cubic Si₄C₃Ge (space group P4̄3m) (-3% biaxial strain in the (001) plane) was studied in DFT (r2SCAN), where its crystal density equals 3.776 g/cm3, its mean NN distance equals 1.966 Å, its smallest first-neighbour distance of germanium equals 2.175 Å, its longest Ge–X distance (X = first-shell neighbor) equals 2.175 Å and its relative change in the (001) interplanar spacing equals 2.030 %.

triclinic Pt₂Se₂ClF₃ (space group P1) was studied in r²SCAN+rVV10 (remark: without LO-TO splitting), where its highest phonon wavenumber at q = 0 (without LO–TO splitting) equals 480 cm⁻¹.

trigonal Li₂Ta₂SeS₃ (space group P3m1) was studied in AM05 (remark: doubtful: it includes the strain energy of another functional's geometry), where its E_form equals -1.22 eV atom⁻¹.

Within DFT (r2SCAN), monoclinic Cs₂Ti₂O₅ (space group C2/m) is found to have a ⟨d⟩ from the Cs site to its 3 NNs of 3.117 Å.

Within DFT (PBEsol), orthorhombic In₂Ga₃P₃O₃ (space group Pmm2) is found to have a volume per atom of 20.4 Å³ per atom.

tetragonal Co₄Al₃Ge (space group P4/mmm) (-3% biaxial strain in the (001) plane, other dimensions held) was studied in PBEsol+SOC, where its electronic density of states near the Fermi level (within about 0.2 eV) equals 0.491 states/eV per atom, its maximum site-projected spin moment equals 0.473 μ_B and its largest magnitude of the atomic orbital moment μ_L equals 0.014 μ_B.

trigonal Rb₂AgRhH₆ (space group P3̄m1) was studied in PET-MAD-S 1.6 (machine-learned potential), where its E_form equals -0.30 eV atom⁻¹.

Within rev-vdW-DF2, tetragonal ordered CdS₀.₆Te₀.₄ (space group I4̄m2) is found to have an electron effective mass m* of 0.05 m_0.

Within HISS, trigonal ZrMoS₃Te (space group P3m1) is found to have a calculated energy gap of 0.00 eV.

Within r²SCAN+D4, AuBiF4 (space group I41/amd) is found to have a volume per atom of 15.4 Å³ per atom.

When Ar (Fm-3m) at ambient pressure is measured, the band gap is 14.16 eV (limit of the j=3/2 exciton series). Within RS-DDH, cubic Ar (space group Pm3̄n) (at 1.5 GPa) is found to have a calculated energy gap of 13.52 eV.

Within DFT (PBEsol), monoclinic Mg₂Hg₂SeS₃ (space group Pm) is found to have a polycrystalline shear wave velocity of 1.755 km/s and a θ_D^el of 201.9 K.

rhombohedral HgMn₄S₂Te₃ (space group R3m) was studied in HISS (remark: not the ground state), where its magnetic moment per atom equals 2.00 Bohr magnetons per atom.

Within DFT (PBEsol), GaAl3AsP2Sb (space group Amm2) is found to have a volume per atom of 23.0 Å³ per atom.

Within TASK, monoclinic Ca₃Ta₂O₈ (space group C2/m) is found to have a calculated energy gap of 6.13 eV.

Experimentally, unstrained BaGe2 (orthorhombic, Pnma) has a band gap of 1.0 eV. Within hybrid DFT (HSE06), trigonal BaGe₂ (space group P3̄m1) (on the lattice of BaSi2) is found to have a calculated energy gap of 0.00 eV.

Within DFT (r2SCAN), LiAg2Al3O6 (space group C2/m) is found to have a total (electronic + ionic) dielectric constant of 10.1.

As measured, Li3Sb (Fm-3m) has a volume of 17.75 Å³/atom (diffraction). cubic Li₃Sb (space group Fm3̄m) was studied in PET-MAD-S 1.6 (machine-learned potential), where its volume per atom equals 17.5 Å³ per atom.

cubic CaAlNi₄ (space group F4̄3m) was studied in hybrid DFT (HSE06), where its calculated energy gap equals 0.00 eV.

tetragonal Li₂TlNO₄ (space group I4̄2m) was studied in DFT-LDA, where its electron effective mass m* equals 0.74 m_0.

Within DFT (r2SCAN), rhombohedral Ir₃Ni (space group R3̄m) (remark: doubtful; without LO-TO splitting) is found to have a highest phonon wavenumber at q = 0 (without LO–TO splitting) of 263 cm⁻¹.

Within DFT (r2SCAN), rhombohedral BaSnF₆ (space group R3̄m) is found to have a minimum optical phonon frequency ω_min at the Γ point (imaginary modes negative) of -55.79 cm⁻¹, a mean clamped-ion dielectric constant of 2.280, a static refractive index n(0) averaged over directions of 1.510 and a refractive index difference n_e − n_o of 0.029.

Within DFT (r2SCAN), tetragonal NbAu (space group P4/mmm) is found to have an electronic density of states near the Fermi level (within about 0.2 eV) of 0.739 states/eV per atom and a Fermi velocity averaged over the Fermi surface of 5.770 10⁵ m/s.

FeNi2Ge (space group Fm-3m) was studied in DFT-LDA, where its calculated energy gap equals 0.00 eV.

Within DFT (r2SCAN), monoclinic Cd₂SnTe₂Se₂ (space group P2) (at 6 GPa) (remark: without LO-TO splitting) is found to have a highest phonon wavenumber at q = 0 (without LO–TO splitting) of 228 cm⁻¹.

Within HISS, Sr2Au3Si (space group R-3m) is found to have a volume per atom of 22.1 Å³ per atom.

B5Bi2As2Sb (space group R3m) was studied in HISS, where its electron effective mass m* equals 0.29 m_0.

Within hybrid DFT (HSE06), monoclinic Mg₂CoZn₂Cd (space group C2/m) is found to have a volume per atom of 17.7 Å³ per atom.

Within hybrid DFT (HSE06), LaYGeMoO8 (space group I-4) (remark: doubtful: the cell and its end members may not have kept one structure) is found to have a La₂GeMoO₈–Y₂GeMoO₈ mixing energy (I4̄ endmembers as reference) of 13.72 meV/atom.

Within DFT (r2SCAN), rhombohedral Lu₄SiGe₃O₁₄ (space group R3̄m) is found to have a hole effective mass (harmonic mean over directions) of 1.555 m_0.

tetragonal Cu₈Al (space group I4/mmm) was studied in optPBE-vdW, where its electronic density of states near the Fermi level (within about 0.2 eV) equals 0.309 states/eV per atom.

Within PET-OMAD-S (machine-learned potential), orthorhombic ordered Sc₀.₇₅Ga₀.₂₅N (space group Pmmm) is found to have a volume per atom of 10.8 Å³ per atom.